* S3 Sc2 (space group C2/m, no. 12): DD-r2SCANH calculated band gap Eg 2.29 eV [experiment: S3 Sc2 (Fddd): band gap 2.53 eV (powder, diffuse reflection spectroscopy)]
* Ba2GaNbO6 (space group Fm-3m): PBEsol VRH shear modulus G 90.54 GPa, Young's modulus (Voigt–Reuss–Hill average) 230.0 GPa, Poisson's ratio (Hill) 0.270, longitudinal acoustic velocity (polycrystalline average) 6.479 km/s, vt (polycrystal) 3.635 km/s
* V2MoCr (space group Fm-3m), -0.75% uniaxial strain along [110]: r2SCAN density 7.840 g/cm^3, nearest-neighbor distance averaged over all atoms 2.569 Å, distance from vanadium to the closest atom in its first coordination shell 2.568 Å, distance from V to its farthest first-shell neighbor 2.593 Å
* Cu2 Sr1 (space group P6/mmm, no. 191), on the lattice of SrZn2: SevenNet-0 (machine-learned potential) softest optical mode frequency at q = 0 (negative if unstable) 69.40 1/cm
* Au1 Ni2 Pt3 (space group P4/mmm, no. 123), at 2.5 GPa: HSE06 net magnetic moment μ 0.52 μB per atom
* C4 Nb1 Ru1 W2 (space group Cmm2, no. 35): mBEEF average volume per atom 10.3 Å3/atom
* AgAu5In (space group Cm): vdW-DF2 average volume per atom 21.3 Å3/atom
* Se1 Te5 (space group P1, no. 1): PBEsol heat of formation 0.00 eV atom⁻¹